crystal, symmetry, case, method, remark, net spin moment [μB per atom], experiment
strontium manganese oxide Sr2Mn2O5, Pbam, spins alternating (100) planes, PBEsol+U, -, 0.00, -
GaVTe4, P2/m, -1.5% uniaxial strain along [001], DFT-HSE06, -, 0.00, -
Ru-Co-Pd compound RuCo2Pd, P4/mmm, -, DFT-PBEsol, doubtful, 0.00, -
Ni3Fe, Pmmn, -, DFT-r2SCAN, -, 1.27, "Ni3Fe (Cu3Au type, Pm-3m): saturation moment per atom = 1.2 μB (ordered, approximate)"
Gd6PtAg12Al4, Im-3m, -, PBE+U, -, 1.98, -
Fe-Ni-Bi compound Fe4NiBi2, I4/mcm, -, DFT-PBE, -, 1.58, -
NaCoTiO4, Pnma, -, PBE+U, -, 0.00, -
As3Mn2O10, P21/m, -, DFT-r2SCAN, -, 0.60, -
Co2TiAg, Pmm2, -, DFT-PBEsol, -, 0.30, -
manganese bismuth selenide MnBi2Se4, C2/m, -1.5% biaxial strain in the (001) plane, DFT-PBEsol, -, 0.71, -
calcium chromium rhenium oxide Ca2CrReO6, Fm-3m, on the lattice of Sr2CrReO6, revTPSS, doubtful, 0.10, -
sodium yttrium iron oxide NaY2FeO6, R-3, +3% uniaxial strain along [0001], PBEsol+U, -, 0.30, -
cubic double perovskite barium iron molybdate, -, at 3 GPa, DFT-PBE, -, 0.40, "Ba2FeMoO6 (Fm-3m) at ambient pressure: saturation moment per atom = 0.36 μB (powder, SQUID magnetometry)"
SrRuO3 (SRO), I4/mcm, -, WC, -, 0.36, SrRuO3 (Pnma): saturation moment per atom = 0.32 μB
Fe-Ni compound Fe5Ni, Cmmm, +1.5% biaxial strain in the (001) plane, PW91, -, 2.29, -
Lu-Ni compound LuNi5, P6/mmm, +3.38% shear strain between [0001] and [11-20], RPBE, -, 0.28, -
FeSi (iron monosilicide), P63/mmc, started as wurtzite, DFT-r2SCAN, -, 1.01, "FeSi (phase not stated): saturation moment per atom = 0.1 μB (5 K, disordered alloy, per Fe atom, magnetisation measurements)"
Fe3MnPtNi, P4mm, -, DFT-PBEsol, doubtful, 1.02, -
La3FeAl2O9, P4/mmm, -, WC, doubtful, 0.16, -
Fe-Pt-Ni compound Fe2Pt3Ni3, P4mm, +2% uniaxial strain along [001], revTPSS, -, 1.17, -
ScMn6Sn6, P6/mmm, -, DFT (LDA), -, 0.95, -
titanium iridium bromide TiIrBr6, C2, -, DFT-PBEsol, -, 0.12, -
copper aluminum chromium selenide CuAlCr2Se6, R3, -, DFT-PBEsol, -, 0.46, -
Ru-Fe-Pt compound RuFe2Pt, P4/mmm, -, AM05, -, 0.00, -